DFT results

W2MoVS8 in Pmm2, +2% uniaxial strain along [001], other dimensions held by GFN1-xTB (tight binding) => electronic DOS in a window of about ±0.4 eV centered on the Fermi energy 0.446 states/eV per atom, ΔE vs. the undeformed cell 3.202 meV per atom, uniaxial stress (tension positive) 2.956 GPa
TaNbRu2Co2 in Imm2, -1.5% uniaxial strain along [010] by r²SCAN => a 4.828 Å, b 4.932 Å, length of lattice vector c 6.976 Å, calculated density 11.87 g/cm³, mean nearest-neighbour (NN) spacing 2.566 Å, distance from tantalum to the closest atom in its first coordination shell 2.837 Å
Ge4Te3Se in R3m by PET-OMat-S (machine-learned potential) => shear modulus (VRH average) 17.72 GPa, VRH Young's modulus 44.09 GPa, second-order elastic constant C11 67.26 GPa, second-order elastic constant C12 19.56 GPa, second-order elastic constant C13 20.98 GPa, second-order elastic constant C33 27.06 GPa
ScMn6Sn4Ge2 in P6/mmm by SCAN (remark: doubtful: it includes the strain energy of another functional's geometry) => formation enthalpy -0.24 eV/atom
ScInAlN3 in P3m1, P3m1 ordering, 25% unlike pairs by GGA-PBEsol => compression modulus 213 GPa
ZrSnPtSe6 in R3, -0.8% (0001) biaxial strain by rev-vdW-DF2 => atomic volume 24.6 Å³/atom
Pt4Pd2GeSi2 in Immm, +3% uniaxial deformation along [010] by r²SCAN => atomic volume 15.9 Å³/atom
AlBN2 in P-62m, at 2 GPa by rev-vdW-DF2 => a 4.885 Å, length of lattice vector c 6.134 Å, calculated density 2.586 g/cm³, mean nearest-neighbour (NN) spacing 1.553 Å, distance from aluminum to the closest atom in its first coordination shell 1.743 Å, longest center-to-vertex distance in the Al coordination polyhedron 1.872 Å
CaF2 in Pmc2_1, [100], [010] shear strain component = +3.38% by GGA-PBE => mean nearest-neighbour (NN) spacing 2.284 Å, distance from calcium to the closest atom in its first coordination shell 2.220 Å, longest center-to-vertex distance in the Ca coordination polyhedron 2.453 Å
ordered Si1.5Sn0.5C in I-4m2, at 10 gigapascals by GGA-PBE => relative change in volume ΔV/V_0 -8.470 %
Mg6SeSTe4 in C222 by PET-MAD-S 1.6+D3(BJ) (machine-learned potential) => formation enthalpy -1.21 eV/atom
ordered GeS0.5Te0.5 in R3m, biaxially strained by +1.5% in the (10-10) plane, cell otherwise fixed by GGA-PBEsol => mean nearest-neighbour (NN) spacing 2.692 Å, distance from germanium to the closest atom in its first coordination shell 2.581 Å, longest center-to-vertex distance in the Ge coordination polyhedron 2.926 Å
Ga3Te2S in P-3m1, P3m1 ordering, 17% unlike pairs by DFT-LDA (remark: doubtful: it includes the strain energy of another functional's geometry) => formation enthalpy -0.27 eV/atom
Au3La in Fm-3m, in the unit cell of Mg3La by PET-MAD-S 1.6 (machine-learned potential) (remark: without LO-TO splitting) => highest optical phonon frequency at Γ 74 cm^-1
ordered Ga0.5In0.5As0.5Sb0.5 in Pmm2 by PET-OMat-S (machine-learned potential) => atomic volume 29.9 Å³/atom
InAl5P6 in P3m1 by PET-OMAD-S+D3(BJ) (machine-learned potential) (remark: without LO-TO splitting) => highest optical phonon frequency at Γ 478 cm^-1
IrRhCo2 in Cm, +1% uniaxial strain along [010] by WC => magnetic moment 0.62 Bohr magnetons per atom
Ba2BiTaO6 in R-3, -3% (0001) biaxial strain by GGA-PBEsol => harmonic mean of the directional hole effective masses 0.393 m_0
TiS2, 2D sheet by GGA-PBE => CBM depth below vacuum 5.72 eV
Hf3Zr3N4 in C2/m, +1.5% uniaxial strain along [001] by GGA-PBE => longest center-to-vertex distance in the Zr coordination polyhedron 2.315 Å, mean transverse strain ε_trans -0.342 %
hcp Cu in P6_3/mmc, at 9 gigapascals by GGA-PBEsol => electronic DOS in a window of about ±0.2 eV centered on the Fermi energy 0.314 states/eV per atom, ⟨v_F⟩ 10.07 10⁵ m/s
TiTaCo6 in P4/mmm, -3% uniaxial deformation along [100] by GGA-PBEsol => length of lattice vector c 7.194 Å, calculated density 10.76 g/cm³, mean nearest-neighbour (NN) spacing 2.482 Å, distance from tantalum to the closest atom in its first coordination shell 2.501 Å, longest center-to-vertex distance in the Ta coordination polyhedron 2.567 Å, mean transverse strain ε_trans 1.110 %
NaNbO3 in R3c by r²SCAN => formation enthalpy -2.74 eV/atom [observed: NaNbO3 (rhombic, Pbcm): formation enthalpy -1325 kJ/mol (298 K)]
ordered Mg0.5Cd0.25Zn0.25O in P3m1, biaxially strained by +3.6% in the (11-20) plane, cell otherwise fixed by GGA-PBE => lowest q = 0 optical phonon frequency ν_opt (minus sign if imaginary) 55.71 cm^-1
zinc-blende InSb in F-43m, -0.5% uniaxial deformation along [111] by r2SCAN+rVV10 => atomic volume 34.7 Å³/atom [observed: unstrained InSb (F-43m): volume 34.12 Å³/atom (diffraction)]
MoAg in Cmmm, [010], [100] shear strain component = +0.75% by GGA-PBE => electronic DOS in a window of about ±0.2 eV centered on the Fermi energy 0.673 states/eV per atom, ⟨v_F⟩ 5.650 10⁵ m/s
pyrite-type SnO2, at 8 gigapascals by GGA-PBE => a 5.093 Å, calculated density 7.579 g/cm³, mean nearest-neighbour (NN) spacing 2.080 Å, distance from oxygen to the closest atom in its first coordination shell 2.080 Å, longest center-to-vertex distance in the O coordination polyhedron 2.080 Å, relative change in volume ΔV/V_0 -3.677 % [observed: SnO2 (cassiterite (rutile type), P42/mnm) at ambient pressure: density 6.8 g/cm³]
CuZnO2 in R3m by MACE-MPA-0 (machine-learned potential) => second-order elastic constant C44 15.53 GPa
TaCo2Cu in P3m1 by GGA-PBEsol => formation enthalpy 0.26 eV/atom
Zn4SbB3O10 in Cm, +3% uniaxial deformation along [100] by HSE06@PBE => computed E_g (direct) 4.183 eV
TaVMoC2 in R3m, +1.5% uniaxial deformation along [1-100] by PET-OMat-S (machine-learned potential) => atomic volume 11.6 Å³/atom
Pb2FeNbO6 in Pmm2, spins ferromagnetic by RPBE => magnetic moment 0.44 Bohr magnetons per atom